Simulation summary

compound & symmetry & case & theory & remark & result & experiment \\
\hline
Re on W's site in free-standing monolayer WSe2 (2H) under 4% biaxial tension & - & - & dielectric-dependent range-separated hybrid r2SCAN & depends on the cell's size; a charge is only barely stable; such values missed their lab check & trap level E$_{t}$ − E$_{v}$ (0/1−) 1.86 eV; trap depth E$_{c}$ − E$_{t}$ (0/1−) 0.09 eV; (0/-1) charge transition level relative to the vacuum level -3.99 eV & - \\
3-atom Ta nucleus on a Cu(100) substrate & - & lowest form found, unreacted with the surface & DFT-PBEsol & the same calculation in r2SCAN+rVV10 missed its lab check & binding energy per atom relative to isolated adatoms (positive = bound) 1.56 eV; energy to remove one atom from the cluster as an isolated adatom 2.48 eV; per-atom energy with the bulk metal as zero 2.11 eV; cohesive energy per atom of the adsorbed cluster, including its bonding to the surface, vs. free atoms (positive = bound) 6.82 eV & - \\
N on O's site in amorphous In-Ga-Zn oxide (In:Ga:Zn = 3:1:1) & - & at an O site originally bonded to Zn at 2.07 Å, In at 2.12 Å, In at 2.16 Å, In at 2.22 Å & hybrid DFT (HSE06) & a learned potential made the glass; not checked against measurements, and a related check on crystals missed; a single hole may be bound too weakly; one site in one model & trap depth E$_{c}$ − E$_{t}$ (1+/0) 0.50 eV; trap depth E$_{c}$ − E$_{t}$ (0/1−) 1.15 eV; trap level E$_{t}$ − E$_{v}$ (1+/0) 1.82 eV; trap level E$_{t}$ − E$_{v}$ (0/1−) 1.18 eV & - \\
polar orthorhombic (Pca21) HfO2 with Al on 6.25% of the cation sites, compensating vacancies on 1.56% of the O sites and uncompensated vacancies on 1.56% of the O sites & - & stress-free, one quasi-random Hf30Al2O62 cell & DFT (r2SCAN) & not checked against measurements & Hill average of the bulk modulus, K$_{H}$ 196 GPa; G$_{H}$ 95 GPa & - \\
monoclinic HfO2 & P21/c & Te on O's site, on the O site with 3 Hf neighbours at a mean 2.08 Å, net spin 0 μB at charge +2 and 1 μB at charge +1 & HISS & it has rearranged away from the named sites; one charge is never the lowest (negative U); this method missed its lab check & trap level E$_{t}$ − E$_{v}$ (2+/1+) 3.68 eV; trap depth E$_{c}$ − E$_{t}$ (2+/1+) 2.90 eV & - \\
the reaction Al(CH3CH(CH3)O)Cl2* → AlCl2* + CH3CH(CH3)O* on Al-terminated Al3Ti(110) & - & - & rev-vdW-DF2 & - & d(Al–O) at the transition state for the bond being cleaved 2.63 Å; ν‡ (magnitude of the imaginary frequency, fixed slab) 199 cm-1; net atomic Bader charges summed over the adsorbate in the transition state -1.53 e; E$_{ZPE}$(TS) − E$_{ZPE}$(IS) -0.03 eV & - \\
bare (001) surface of the monoclinic polymorph of WO$_{3}$ & - & ordered monolayer of the sulfonic acid C6H6O3S (R-SO3H → RSO3* + H*, R = phenyl, H* on a surface anion), 3.69 molecules per nm², 2 per cell & optB88-vdW on rev-vdW-DF2 geometries & not checked against measurements; protons moved, so the layer isn't quite the equation's product & reaction energy per molecule relative to the uncoated surface and gas-phase molecules (negative = favorable) -1.79 eV & - \\
a-InGaZnO$_{4}$ at a low density of 5.53 g/cm³ & - & In atom (neighbours O at 2.03, 2.10, 2.13 and 2.18 Å; H at 1.94 Å; nearest metal In at 3.21 Å; 1.94 Å from the defect) at an O vacancy holding one H (charge -1; as H on metal; the missing O was bonded to 3 In and 1 Zn; nearest metals In at 1.7 Å, Zn at 2.0 Å, In at 2.5 Å, In at 2.7 Å and In at 2.8 Å) & DFT (r2SCAN) & not checked against measurements; a learned potential made the glass; it may ionize in a larger cell; metals trap two of the electrons, and in HSE06 such forms are almost never as stable as charge +1; without the cell's charged background, about 0.2 eV higher per unit of positive charge; with the core hole its sign may differ & initial-state In 1s core-level shift (CLS) from the mean In binding energy in the defect-free film -0.09 eV; change in the atom's initial-state In 1s binding energy on introducing the defect -0.07 eV & - \\
HZO (HfZrO$_{4}$) & Pc, #7 & Ti dopant on a Hf site, polar orthorhombic phase, Hf and Zr in alternate (001) planes, charge -1, spin 1/2, about C1 symmetry, nucleus: O with 1 Ti at 2.03 Å and 2 Zr at 2.03 to 2.15 Å, 2.03 Å from the atom with the most spin & PBEsol on HSE06 geometries & - & ¹⁷O A$_{iso}$ 2.70 MHz; uniaxial hyperfine constant b of the oxygen-17 nucleus (A∥ = a + 2b) -0.65 MHz; ¹⁷O quadrupolar coupling constant C$_{Q}$ 1.27 MHz; integrated spin magnetization in the atom's Voronoi volume -0.003 electrons & - \\
a-In-Zn-O (cation ratio In:Zn = 1:3) & - & metal with a share of the trapped electrons at an O vacancy holding one H (charge -1; with two electrons trapped on metals) & LAK ΔSCF on r2SCAN geometries & not checked against measurements; a learned potential made the glass; without the cell's charged background, about 0.2 eV higher per unit of positive charge; most sites may ionize in a larger cell; some sites include a lasting rearrangement of the glass; most sites are probably less stable than at charge +1 & ΔE$_{B}$(Zn 2p) relative to the Zn average in the defect-free film (mean of the 4 sites coordinated to 2 O) 0.32 eV; ΔE$_{B}$(Zn 2p) relative to the Zn average in the defect-free film (mean of the 6 sites coordinated to 3 O) -0.13 eV & - \\
gaseous IrMe(CO)⁻ & - & doublet, anion of: carbonyl(methyl)iridium & ωB97X-D3(BJ) & - & shortest central atom–ligand distance d(Ir–C) 1.821 Å; center-to-ligand d$_{max}$(Ir–C) 2.143 Å; C-Ir-C bond angle 179 degrees & - \\
a shorted capacitor of tetragonal (P4mm) KNbO3 (001) between Pd(001) electrodes & - & 17 cation planes thick, ending in KO, fcc Pd strained to fit the film, abrupt single-domain model, at the interface that the polarization points away from & r2SCAN+rVV10 & not checked against measurements & distance along the interface normal from the film's last cations to the 1st electrode layer 2.51 Å; intralayer buckling of the electrode's 1st layer 0.43 Å; σ$_{Bader}$ (electrode half next to the interface) 1.38 e/nm²; average net charge on the film's outermost oxygen atoms from Bader analysis -1.07 e; maximum height of the film's O atoms above its outermost cation plane 0.31 Å & - \\
amorphous Si$_{3}$N$_{4}$ surface with 4.3 NH$_{2}$ nm⁻² and 4.3 NH nm⁻² & - & reaction Ru(dmbd)(CO)3 → Ru(dmbd)(CO)2* + CO (Ru(dmbd)(CO)3 = tricarbonyl(2,3-dimethylbutadiene)ruthenium) at a full inhibitor layer of acetic acid (bound by AcOH + NH2* → C2H3O2* + NH3; 4.3 per nm²), 1.16 nm² cell & optB88-vdW//r2SCAN+rVV10 & not checked against measurements; a spectator ligand has slipped on or left its metal; its edge-sharing tetrahedra may be unusually reactive; one patch of a glass that a learned potential made; the slab has a lower form & transition-state energy relative to the separated reactants 1.71 eV; energy barrier with respect to the adsorbed state 2.63 eV; ΔE$_{TS}$ = E$_{TS}$(with inhibitor) − E$_{TS}$(without inhibitor), best site on each surface 0.95 eV; reaction energy to the adsorbed products, relative to the separated reactants 1.61 eV & - \\
gas-phase dissociative electron attachment e⁻ + Ir(NMe2) → Ir⁻ + NMe2 & - & - & ωB97M-V//ωB97X-D3(BJ) & not checked against measurements & thermochemical threshold E$_{th}$(0 K) 1.34 eV & - \\
O2 adsorbed on Ru(0001) precovered with 2.0 tmm per nm² & - & 1.02 nm² cell, tmm: trimethylenemethane & rev-vdW-DF2 & an adsorbed state may be short-lived; it may split as it lands & shortest O-Ru distance (adsorbate O, surface Ru) 1.95 Å; oxygen–oxygen bond length in the adsorbate 1.54 Å & - \\
acetic acid adsorbed on bare Co(0001) & - & coverage 1.19 per nm², intact & r2SCAN+rVV10 & - & shortest adsorbate–surface O–Co distance 2.06 Å; largest Δd(C-O) on adsorption -0.051 Å; largest Δd(O-H) on adsorption 0.032 Å; largest Δd(C-C) on adsorption -0.017 Å & - \\
gaseous HfCl4(NMe3) & - & name: tetrachloro(trimethylamine)hafnium & ωB97M-V//ωB97X-D3(BJ) & not checked against measurements & vertical ionisation energy (VIE) 10.73 eV; adiabatic ionization potential (cation consists of loosely bound fragments) 8.53 eV; E(neutral) − E(anion) with both at the neutral equilibrium geometry 0.34 eV; adiabatic electron affinity EA_ad 0.69 eV; vertical electron detachment energy of the anion 1.45 eV & - \\
Si$_{4}$O$_{5}$N$_{2}$ (amorphous) & - & one HCl molecule & r2SCAN on r2SCAN+rVV10 geometries & not checked against measurements; a learned potential made the glass; for the intact gas, which may also react with the glass; in some cells a lower path may be missing, or the top is approximate, as no saddle converged & energy barrier for permeation from the gas phase to the highest saddle point on the most favourable path through the glass, median across 5 simulation cells 3.07 eV; 5-cell median of the bottleneck energy on the easiest diffusion path through the glass, relative to the most stable site 2.96 eV & - \\
a-InGaZnO (In:Ga:Zn = 3:2:1) & - & In atom (bonded to 4 O and 1 H; to 5 O without the defect; 1.89 Å from the defect) at interstitial H (charge -1; as H on metal; nearest metals Zn at 1.8 Å, In at 1.9 Å, Ga at 2.9 Å, Zn at 3.1 Å and In at 3.1 Å) & HSE06 on r2SCAN geometries & such values missed their lab check, which had only other elements; a learned potential made the glass; usually not the lowest form at this charge & ¹¹⁵In NQCC (C_Q) 264 MHz & - \\
low quartz (silica) & - & Ag interstitial defect, net spin 1 μB at charge +2 and 0 μB at charge +1 & DD-r2SCAN & - & generalized coordinate change ΔQ, charge states +2/+1 2.81 amu^½ Å; ΔR$_{max}$ between charge states +2 and +1 0.20 Å & - \\
gas-phase reaction [Zn(SH)2]2 → 2 Zn(SH)2 & - & - & a collision-limit estimate on r2SCAN-D4//PBE0-D3(BJ) & not checked against measurements & upper-limit estimate of log10(k$_{∞}$ / s⁻¹) at T = 200 °C 7.1; upper-limit estimate of log10(k$_{∞}$ / s⁻¹) at T = 300 °C 9.1; upper-limit estimate of log10(k$_{∞}$ / s⁻¹) at T = 400 °C 10.5 & - \\
bare MgO (100) substrate & - & Si atom (bonded to 3 Cl and Si) of intact adsorbed Si2Cl6, coverage 0.71 per nm² & PBEsol ΔSCF on r2SCAN+rVV10 geometries & not checked against measurements; a bond of the surface opens & Si 2p3/2 core-level shift with respect to Si bound to 3 Cl and another Si in gaseous Si$_{2}$Cl$_{6}$ -2.03 eV & - \\
LiRuIn2 & Fm-3m & - & DFT-PBEsol & - & length of lattice vector a 6.426 Å & a = 6.439 Å (diffraction) \\
the reaction Al(N(CH3)2)(Cp)* → Al(Cp)* + N(CH3)2* on Al/Ni-terminated NiAl(110) & - & - & RPBE//rev-vdW-DF2 & - & reaction barrier measured from the adsorbed reactant 0.59 eV & - \\
dissociative ionization of gas-phase MoO$_{2}$Cl(NH$_{2}$) by electron impact to give MoO$_{2}$(NH$_{2}$)⁺ + Cl + 2e⁻ & - & - & ωB97M-V//ωB97X-D3(BJ) & not checked against measurements & thermochemical threshold E$_{th}$(0 K) 12.81 eV & - \\
fluorine at a Σ5 coincidence-site-lattice symmetric tilt boundary in fcc Rh, (310) plane and [001] tilt axis & - & interstitial, 1.09 solute atoms per nm² & DFT (r2SCAN) & - & shortest F–Rh interatomic distance 2.07 Å; Bader charge of the F solute -0.69 e; additional expansion perpendicular to the boundary plane vs. the clean boundary 0.08 Å & - \\
Hf$_{0.5}$Zr$_{0.5}$O$_{2}$:Ti (Pca2₁, Ti on 6.25% of cation sites) & - & clamped to the polar phase's (111) plane at +2% biaxial strain, in its own lowest orientation, one quasi-random Hf15Zr15Ti2O64 cell & r2SCAN+rVV10 & not checked against measurements & energy relative to the polar orthorhombic Pca2_1 film 0.0 meV per formula unit & - \\
gas-phase dissociative electron attachment e⁻ + RuMe(CO)2 → Ru(CO)2⁻ + CH3 & - & - & CCSD(T)//ωB97X-D3(BJ) & not checked against measurements & thermochemical threshold E$_{th}$(0 K) 0.76 eV & - \\
Ge (Fd-3m) with P on 1.56% of the Ge sites (6.8×10²⁰ cm⁻³) & - & periodic array of neutral dopants, at the undoped r2SCAN lattice, no spin-orbit coupling, conduction band edge taken at L & TASK on r2SCAN geometries & not checked against measurements & height of the zone-center valley above the bottom of the conduction band in the pure host -0.077 eV; conduction valley shift (E$_{Γ}$ − E$_{c}$)_doped − (E$_{Γ}$ − E$_{c}$)_undoped -0.011 eV; undoped-host conduction valley offset from the CBM at 0.81 along Γ→X 0.439 eV; energy shift upon doping of the conduction valley at 0.81 of the Γ–X distance, measured from the band edge -0.010 eV & - \\
amorphous Ga-Zn oxide (Ga:Zn = 1:2) & - & Ga atom (bonded to 4 O; 3.02 Å from the defect) at interstitial H (charge -1; as H on metal; nearest metals Zn at 1.6 Å, Zn at 1.7 Å, Zn at 2.9 Å, Ga at 3.0 Å and Zn at 3.2 Å) & DFT (r2SCAN) & not checked against measurements; a learned potential made the glass; usually not the lowest form at this charge; without the cell's charged background, about 0.2 eV higher per unit of positive charge; with the core hole its sign may differ & initial-state Ga 1s core-level shift (CLS) from the mean Ga binding energy in the defect-free film -0.06 eV; change in the atom's initial-state Ga 1s binding energy on introducing the defect -0.02 eV & - \\
hcp-Ru(0001)/fcc-Ir(111) heterointerface & - & the lowest in energy of 3 small samples, listed from the bottom up, strained by up to 0.3%, close-packed rows parallel, with about 25% of the atoms exchanged at random between the two interfacial planes & LAK + Landauer transport & the same calculation in r2SCAN missed its lab check on sharp joins of pure metals; the mixing is imposed, and needn't be stable & specific resistance (resistance × area) 0.320 fΩ m²; average electron reflection coefficient, incident from the bottom Ru 33.1 %; electron reflection coefficient R (mean), top Ir side incidence 39.3 %; Landauer G/A 1.132 ×10¹⁵ S/m² & - \\
LaF$_{3}$(0001) & - & ligand transfer F* + AlCl(CH3)2 → Cl* + AlF(CH3)2, which hands Cl to a top La atom (originally bonded to 9 F), 1.33 nm² cell & r2SCAN+rVV10 & not checked against measurements & initial-state adsorption energy E$_{ads}$ (negative values indicate binding) -1.94 eV; energy of the separated products relative to the separated reactants -0.37 eV; reaction energy to the adsorbed products, referenced to the separated reactants, excluding desorption -2.52 eV; E$_{des}$(product) 2.14 eV & - \\